Calculated properties

cobalt (Co) (No. 225) by optB86b-vdW => incompressibility 228 GPa [expt.: bulk modulus = 187 GPa (fcc)]
lead cadmium telluride Pb2CdTe3 (No. 164) by RPBE => incompressibility 38 GPa
hafnium niobium nitride Hf4NbN5 (No. 139) by PET-MAD-S 1.6 (machine-learned potential) => incompressibility 232 GPa
NaCl-type mercury sulfide, using the CdS cell parameters by CHGNet 0.3.0 (machine-learned potential) => incompressibility 92 GPa [expt.: unstrained HgS (phase not stated): bulk modulus = 68.6 GPa]
cesium silver gallium chloride Cs2AgGaCl6 (No. 123) by PET-OMat-S (machine-learned potential) => incompressibility 19 GPa
ordered ZnSe0.5Te0.5 (No. 156) by Stillinger-Weber (force field) => incompressibility 78 GPa
PtNi4 intermetallic (No. 166) by PET-OMat-S (machine-learned potential) => incompressibility 211 GPa
GaAlAsSb (No. 160) by PET-OMat-S (machine-learned potential) => incompressibility 52 GPa
rock salt scandium nitride (No. 225) by r2SCAN => incompressibility 213 GPa [expt.: bulk modulus = 221 GPa (powder, synchrotron XRD in a diamond anvil cell to 53.9 GPa)]
ordered In0.75Ga0.25Te (No. 8) by PET-OMAD-S+D3(BJ) (machine-learned potential) => incompressibility 31 GPa
strontium barium hafnium oxide SrBaHf2O6 (No. 123) by SevenNet-l3i5 (machine-learned potential) => incompressibility 161 GPa
titanium molybdenum nitride TiMo2N3 (No. 164) by PET-OMat-S (machine-learned potential) => incompressibility 313 GPa
CsCl-type ruthenium aluminide by PET-OMat-S (machine-learned potential) => incompressibility 195 GPa [expt.: bulk modulus = 208 GPa (polycrystal, experimental column of Table 8)]
SiGe (P-3m1) by GFN1-xTB (tight binding) => incompressibility 78 GPa
K2Ag2SeTe (No. 99) by PET-OMat-S (machine-learned potential) => incompressibility 24 GPa
ordered Si0.5Sn0.5 (No. 186) by LDA => incompressibility 64 GPa
SbNi2AlO6 (No. 146) by PET-OMat-S (machine-learned potential) => incompressibility 187 GPa
CSiO4 (No. 216) by PBEsol => incompressibility 185 GPa
Y4IrCuZn2 intermetallic (No. 166) by PET-MAD-S 1.6 (machine-learned potential) => incompressibility 74 GPa
HfSn2SiO8 (No. 65) by PBEsol => incompressibility 219 GPa
AlAsO4 (I-4) by LDA => incompressibility 24 GPa [expt.: AlAsO4 (trigonal, P3121): bulk modulus = 36 GPa]
indium gallium arsenide InGa2As3 (No. 44) by GFN1-xTB (tight binding) => incompressibility 60 GPa
RbThCuS3 (Cmcm) by PBEsol => incompressibility 34 GPa
CdHgZnS3 (P3m1) by PET-OMat-S (machine-learned potential) => incompressibility 55 GPa